r2SCAN+rVV10 gives a 2D sheet of SnCu2Cl6 in R3, rhombohedral (1 layer) a calculated min. direct gap of 1.275 eV.
r2SCAN+D3(BJ) predicts that a 2D sheet of Sb2SeTe2 in P2_1/m, monoclinic (2 layers) has a calculated min. direct gap of 0.679 eV. In the lab, bulk Sb2SeTe2 (alloy, R-3m) shows a band gap of 0.42 eV (98 K, FTIR).
PBEsol gives the (001) surface of Li2Cu2TiS4 in I-42m (22.5 Å film) a calculated min. direct gap of 1.859 eV.
HSE12 predicts that a (110) slab of In2Cs2As2O in C2/m, monoclinic (12.1 Å film) has a calculated min. direct gap of 1.835 eV.
HISS+SOC predicts that a 2D sheet of AlGaSe3 in Cmc2_1, orthorhombic (1 layer) has a calculated min. direct gap of 3.334 eV.
GW (G0W0@r2SCAN) predicts that a sheet of WSTe in Imm2 (1 layer) has a calculated min. direct gap of 2.087 eV.
MS0 predicts that the (010) surface of TiWO5 in Cm (9.4 Å film) has a calculated min. direct gap of 1.914 eV.
HSE06 gives a (100) slab of BiScS3 in P2_1/m, monoclinic (18.3 Å film) a calculated min. direct gap of 1.652 eV.
r²SCAN gives a (001) slab of SrSeO4 in I4_1/a, tetragonal (12.1 Å film) a calculated min. direct gap of 4.399 eV.
HSEsol+SOC gives the (110) surface of LuTaO4 in C2/m (11.3 Å film) a calculated min. direct gap of 5.739 eV.
HISS+SOC gives a (010) slab of RbC in Pnma, orthorhombic (11.7 Å film) a calculated min. direct gap of 3.653 eV.
PBEsol gives a (010) slab of SnHgS in P2_1/m, monoclinic (9.9 Å film) a calculated min. direct gap of 0.472 eV.
HSE06 predicts that a (10-10) slab of GaScN2 in R-3m, rhombohedral (3.6 Å film) has a calculated min. direct gap of 2.265 eV.
HSE06 predicts that the (010) surface of RaAg2SnSe4 in I222 (11.3 Å film) has a calculated min. direct gap of 2.004 eV.
HSE06 gives a (010) slab of ScAsTe in Pnma, orthorhombic (7.8 Å film) a calculated min. direct gap of 0.870 eV.
HSE06 gives a (010) slab of ZnCdSSe in Pm, monoclinic (10.1 Å film) a calculated min. direct gap of 2.761 eV. In the lab, Cd0.5Zn0.5S0.5Se0.5 (wurtzite, P63mc) shows a band gap of 2.43 eV (film, 300 K, optical transmission).